First-principles data

Task: estimate the PBE result for monoclinic Hg₃Mg₃SeS₅ [Cm].
Answer: average volume per atom 25.6 Å³ per atom

Q: What does MACE-MPA-0+D3(BJ) (machine-learned potential) give for the (100) surface of Sc4InN5 [C2/m] (9.2 Å film)?
A: The surface energy σ is 3.42 J/m2.

Experimentally, MgSe (zinc blende, F-43m) has a band gap of 4.05 eV (300 K).
Task: estimate the HSE06@PBE result for rock-salt MgSe [Fm-3m].
Answer: calculated band gap 2.71 eV

Task: estimate the PBEsol result for the point defect C_N in delta′-dititanium nitride (x_C = 25%).
Answer: a 4.132 angstrom, unit-cell edge length c 8.793 angstrom, average distance from the dopant site to its 6 nearest neighbors 2.072 angstrom and lattice volume change on a per-atom basis 1.409 %

Q: What does PET-OMat-S (machine-learned potential) give for the (001) surface of β-TaNO [P21/c] (10.3 Å film)?
A: The surface energy σ is 1.71 J/m2.

Q: What does PBEsol give for a (110)-oriented tetragonal ZnBiHf surface [P4/mmm] (9.1 Å thick film) (remark: doubtful: the cells may differ in a second way, such as a distortion that only some of them made, so their differences needn't come from the stated change)?
A: The E_vac − EF is 4.23 eV.

Q: What does r2SCAN+D4 give for D0a AlCu₃?
A: The DOS within ~0.2 eV of EF is 0.307 states/eV per atom.

Task: estimate the PW91 result for a (100)-oriented orthorhombic WOS surface [Cmmm] (10.4 Å thick film).
Answer: DOS within ~0.2 eV of EF 0.674 states/eV per atom

Q: What does PBEsol give for a (112̄0)-oriented hexagonal-diamond germanium surface [P6₃/mmc] (H-capped slab of thickness 12.0 Å)?
A: The conduction band minimum below the vacuum level is 3.54 eV.

Q: What does PBE+D3 give for triclinic ZnMg₄CdO₆ [P1]?
A: The electron band mass is 0.29 m0.

Q: What does PBEsol give for a (112̄0)-oriented rhombohedral RuMgN₂ surface [R3m] (4.9 Å thick film)?
A: The E_vac − EF is 3.91 eV.

When C (graphene, P63/mmc) is measured, the work function is 4.34 eV (monolayer, film).
Q: What does HSE06 give for a two-dimensional crystal of graphite (carbon) [P6₃/mmc] (4-layer) (remark: doubtful: the step to a band edge, which was taken from another method's bands, may not hold here)?
A: The E_vac − EF is 4.40 eV.

Task: estimate the PBEsol result for a (112̄0)-oriented rhombohedral ZnCdSeTe surface [R3m] (8.8 Å thick film).
Answer: ionization potential 5.52 eV

Task: estimate the PBEsol result for the point defect Mn_W in orthorhombic ReW [Cmmm] (x_Mn = 6.25%).
Answer: DOS within ~0.4 eV of EF 0.813 states/eV per atom, spin polarisation near the Fermi level 2.70 %, total magnetization of the cell 2.611 Bohr magnetons and largest atomic spin magnetic moment 2.583 Bohr magnetons

Q: What does r²SCAN give for a sheet of Ge2SSe [Pmc21] (1 layer)?
A: The conduction band minimum below the vacuum level is 3.19 eV.

Q: What does PBE give for orthorhombic dicobalt phosphide (remark: doubtful)?
A: The DOS within ~0.4 eV of EF is 0.926 states/eV per atom.